DFT results

crystal	space group	functional	V/N [Å3/atom]	measured
CsF2	#139	r2SCAN+SOC	21.0	-
Zr3TiPd12	#164	SevenNet-l3i5 (machine-learned potential)	16.2	-
Ba2ScBiO6	#148	MACE-MPA-0 (machine-learned potential)	15.3	-
CrMn2Ni	#123	PET-OMat-S (machine-learned potential)	12.2	-
Ga8P4AsNSb2	#8	PET-OMat-S (machine-learned potential)	21.9	-
PbO	#19	GGA-PBEsol	18.7	PbO (P4/nmm): volume = 19.84 Å³/atom (diffraction)
Ba2H2Br3Cl	#6	PET-MAD-S 1.6 (machine-learned potential)	28.0	-
Pb2SnSe3	#65	r2SCAN meta-GGA	28.8	-
orthorhombic CsPbCl3	Pnma	GGA-PBEsol	32.3	CsPbCl3 (Pm-3m): volume = 35.22 Å³/atom (diffraction)
Ag3PTe4	#31	GGA-PBEsol	29.5	-
RbSrCl3	#62	HSE06 hybrid DFT	34.1	-
Li2SrGeS4	#121	GGA-PBEsol	20.4	volume = 20.73 Å³/atom (293 K, diffraction)